Simulation summary

We ran MN15-L on hexagonal RbH in P6₃/mmc (cell parameters taken from CsH) and found that its calculated bandgap is 2.3 eV. As measured, unstrained RbH (Fm-3m) has a band gap of 4.91 eV (powder, optical transmission).